First-principles data

Calculations on TiTa4NbC6 (P3m1) (+2.4% uniaxial strain along [0001], other dimensions held) with PBEsol yield a theoretical band gap of 0.0 eV. With HSE06, we obtain for barium ferroniobate (Ba$_{2}$FeNbO$_{6}$) (P4/mmm, no. 123) a theoretical band gap of 0.0 eV. With LDA, we obtain for TaZr$_{2}$N$_{3}$ (I4/mmm, no. 139) (+4.5% strain applied along the [100] axis) a theoretical band gap of 0.0 eV. With HSE06@PBE, we obtain for an atomically thin sheet of MoWTe$_{4}$ (under an in-plane biaxial strain of -0.75%) a theoretical band gap of 1.7 eV. Calculations on SiGe (P$\bar{6}$m2, no. 187) with HSE06@PBE yield a theoretical band gap of 0.9 eV. When Si0.5Ge0.5 (alloy, amorphous) is measured, the optical gap is 1.43 eV (film, hydrogenated a-Si,Ge:H, about 50 at.% Ge, magnetron sputtered, Tauc plot). With PBE, we obtain for pentaniobium trisilicide (Nb$_{5}$Si$_{3}$) (I4/mcm, no. 140) (keeping the Nb$_{5}$Ge$_{3}$ lattice) a theoretical band gap of 0.0 eV. In the lab, unstrained Nb5Si3 (I4/mcm) shows a band gap of 0 eV (metallic, no gap). Calculations on InGaN$_{2}$ (P$\bar{4}$m2, no. 115) (-0.5% biaxial strain parallel to (001)) with HSE06@PBE yield a theoretical band gap of 1.4 eV. In the lab, In0.5Ga0.5N (alloy, wurtzite, P63mc) shows a band gap of 1.75 eV (film, 295 K, optical absorption). With r²SCAN+rVV10, we obtain for 1T-tantalum disulphide (P$\bar{3}$m1, no. 164) a theoretical band gap of 0.0 eV. Calculations on a sheet of HfSnSe4 with HSEsol yield a theoretical band gap of 0.2 eV. Calculations on CaSrZr$_{2}$O$_{6}$ (P4/mmm, no. 123) with HSE06@PBE yield a theoretical band gap of 5.2 eV. With PBEsol0, we obtain for Ga$_{3}$P$_{2}$Sb (I$\bar{4}$m2, no. 119) a theoretical band gap of 1.8 eV. Experiment gives Ga3P2Sb (alloy, F-43m) a band gap of 1.7 eV (film, spectroscopic ellipsometry). With PBEsol, we obtain for CoNi$_{3}$Ge$_{2}$Si$_{2}$ (Pm, no. 6) (+0.5% strain applied along the [001] axis) a theoretical band gap of 0.0 eV. Calculations on BaPbHf$_{2}$O$_{6}$ (Pmm2, no. 25) with PBE0@PBE yield a theoretical band gap of 5.6 eV. Calculations on SnSiO4 (C2) with HSE06 yield a theoretical band gap of 4.8 eV. Calculations on antiperovskite Yb$_{3}$SnO (Pm$\bar{3}$m, no. 221) with HSEsol (remark: 4f levels left out) yield a theoretical band gap of 0.0 eV. With MS2, we obtain for CaAu$_{2}$Si$_{2}$ (I4/mmm, no. 139) (keeping the LaAu$_{2}$Si$_{2}$ lattice) a theoretical band gap of 0.0 eV.